[GFN1-xTB (tight binding)] silicon-III: V/N = 20.2 Å³ per atom; vs experiment: volume 18.26 Å³/atom (diffraction)
[PBEsol] YNbTe2 (P-3m1): electronic density of states near the Fermi level (within about 0.2 eV) = 0.521 states/eV per atom, mean Fermi speed = 2.940 10⁵ m/s
[PBE] W2MoTaN4 (P3m1, #156), ε_[1-100] = -2.4%, uniaxial: V/N = 10.2 Å³ per atom
[PET-OMat-S (machine-learned potential)] CoPtPdMn (Pmmm, #47) (remark: not the ground state): lowest ω_opt(Γ) (< 0 if imaginary) = 111.1 cm^-1
[LDA] B1 indium nitride, ε_[001] = +1.5%, uniaxial: lowest ω_opt(Γ) (< 0 if imaginary) = 214.0 cm^-1
[r²SCAN+rVV10] Li3Fe3TeO8 (R-3m, #166) (remark: doubtful): electronic density of states near the Fermi level (within about 0.4 eV) = 0.234 states/eV per atom, spin polarisation in the vicinity of the Fermi level = -99.98 %
[MACE-MPA-0 (machine-learned potential)] Mn6ZnAlC2 (P4/mmm, #123): Hill shear modulus = 88.95 GPa, Young's modulus (Voigt–Reuss–Hill average) = 224.7 GPa, stiffness matrix element C11 = 278.9 GPa, stiffness matrix element C12 = 97.73 GPa, stiffness matrix element C13 = 97.25 GPa, stiffness matrix element C33 = 278.8 GPa
[PBEsol] Hf4SnO10 (C2/m): V/N = 10.6 Å³ per atom
[PBE] MgCu3S4 (P4mm), at 8 GPa: lattice parameter a = 6.230 Å, cell parameter along the c axis = 3.328 Å, theoretical density = 4.412 g/cm^3, avg. NN distance r_NN = 2.321 Å, minimum first-shell distance around S = 2.272 Å, longest S–X distance (X = first-shell neighbor) = 2.277 Å
[PBE] SrTiO3 (STO) (R3m, #160), +2.25% isotropic strain within the (11-20) plane (remark: doubtful: the cells may differ in a second way, such as a distortion that only some of them made, so their differences needn't come from the stated change): lowest ω_opt(Γ) (< 0 if imaginary) = 90.72 cm^-1, mean clamped-ion dielectric constant = 5.562, directionally averaged long-wavelength refractive index = 2.358; vs experiment: unstrained SrTiO3 (Pm-3m): refractive index 2.409 (single crystal, at 589 nm); unstrained SrTiO3 (perovskite, Pm-3m): electronic permittivity 5.2
[PET-OMat-S (machine-learned potential)] Fe3Se4 (triiron tetraselenide) (C2/m, #12): V/N = 16.5 Å³ per atom; vs experiment: volume 17.70 Å³/atom (diffraction)
[PET-OMat-S+D3(BJ) (machine-learned potential)] ordered SnS0.5Se1.5 (P-3m1, #164), +1% isotropic strain within the (0001) plane: V/N = 25.0 Å³ per atom
[PBE] HfCo2 (Fd-3m, #227), at the lattice parameters of TiCo2: electronic density of states near the Fermi level (within about 0.2 eV) = 1.146 states/eV per atom, maximum local spin moment = 0.000 μ_B
[r2SCAN] ordered SrZr0.5Ti0.5O3 (Pmm2, #25), under 8 GPa pressure: computed E_gap = 2.73 eV
[PBEsol] CuInPCl (I212121), +1% biaxial strain in the (001) plane: lattice parameter a = 5.738 Å, b-axis lattice constant = 6.002 Å, cell parameter along the c axis = 10.57 Å, theoretical density = 4.467 g/cm^3, avg. NN distance r_NN = 2.345 Å, minimum first-shell distance around P = 2.207 Å
[PBEsol] FePtNi (I4mm, #107): mean Fermi speed = 2.893 10⁵ m/s, maximum local spin moment = 2.970 μ_B
[PBE+D3(BJ)] Ta3NbS8 (Pmm2), -1% biaxial strain in the (010) plane: V/N = 18.0 Å³ per atom
[PBE] Be3CdO4 (Amm2): computed smallest valence-to-conduction band gap at the same k-point = 2.291 eV
[PBE] SrCeO3 (strontium cerate) (P3m1, #156), -3% isotropic strain within the (0001) plane (remark: without LO-TO splitting): ω_max(Γ) = 496 cm^-1
[PBEsol] BaSnPCl (R3m, #160), at the lattice parameters of PbSnPCl: avg. NN distance r_NN = 2.835 Å, ⟨d_NN⟩ (Ba site, 6-fold coordination) = 2.999 Å
[LDA] InAuPdSn (P3m1, #156), at the lattice parameters of InAuNiSn: electronic density of states near the Fermi level (within about 0.2 eV) = 0.410 states/eV per atom, mean Fermi speed = 9.428 10⁵ m/s
[r2SCAN] ordered SnGe0.5Si1.5N4 (Pm, #6), ε = +2.4% along [001], all other strain components zero (remark: doubtful): reciprocal of the direction-averaged inverse hole effective mass = 3.154 mₑ
[LDA] SnCdS2 (P4mm, #99): computed E_gap = 0.00 eV
[PBE+D3(BJ)] AuInAsI (P3m1, #156): lattice parameter a = 4.246 Å, cell parameter along the c axis = 7.502 Å, theoretical density = 7.283 g/cm^3, avg. NN distance r_NN = 2.724 Å